| Compound | Symmetry | Case | Theory | Remark | Calculated lowest direct band-gap energy E_dir [eV] | measured |
|---|---|---|---|---|---|---|
| hexagonal AlGaIn2S6 | P-6m2, hexagonal | - | PBE+D3 | doubtful: the gap is so narrow that the bands may be crossed or inverted | 0.144 | - |
| orthorhombic ordered Sn0.5Ge0.5O2 | Cmmm, orthorhombic | (001)-plane biaxial strain: -2% | PBE0@PBE | - | 3.741 | - |
| HfZrGe2O8 | P2 | +1% biaxial strain in the (100) plane | HSE06@PBE | - | 5.456 | - |
| PtS4Sn | - | two-dimensional (2D) nanosheet, +1.2% in-plane biaxial strain | HSE06@PBE | - | 2.627 | - |
| tetragonal ordered Zr0.25Ti0.75O2 | P-4m2, tetragonal | - | GW (G0W0 from PBEsol) | - | 3.824 | - |
| cubic sodium thioantimonate | - | at a pressure of 2 GPa | GGA-PBE | - | 1.963 | - |
| rocksalt lead telluride | Fm-3m, cubic | - | HSE | - | 1.183 | smallest direct gap = 0.32 eV (rocksalt, 300 K) |
| CdHgS2 | P-4m2 | +2.25% shear strain between [110] and [001] | HSE06@PBE | - | 1.153 | - |
| B1 scandium nitride | - | - | HSEsol | - | 1.944 | smallest direct gap = 2.1 eV (rock-salt) |
| monoclinic ordered Al0.5Ga1.5O3 | Cm, monoclinic | - | PBE0@PBE | - | 5.240 | Al0.5Ga1.5O3 (alloy, monoclinic beta, C2/m): band gap = 5.15 eV (film, XPS energy loss onset) |
| MgZn3O4 | Cm | - | HSE06@PBE | - | 3.115 | Mg0.25Zn0.75O (alloy, wurtzite, P63mc): band gap = 3.8 eV (film, 300 K, optical absorption) |
| trigonal Al3AsPSb | P3m1, trigonal | - | SCAN | - | 0.971 | - |
| B1 indium nitride | - | - | rSCAN | - | 1.280 | InN (P63mc): band gap = 0.7 eV (approximate) |
| ordered SnS0.5Se0.5 | - | two-dimensional (2D) nanosheet | GGA-PBEsol | - | 1.033 | - |
| Ga2AlN3 | Cm | -3% biaxial strain in the (100) plane | HSE06@PBE | - | 3.830 | Ga2AlN3 (alloy, P63mc): band gap = 4.09 eV (film, photoluminescence peak) |
| orthorhombic Br2K2P2Zn3 | Ima2, orthorhombic | under +4.5% shear between [001] and [100] | RPBE | - | 2.565 | - |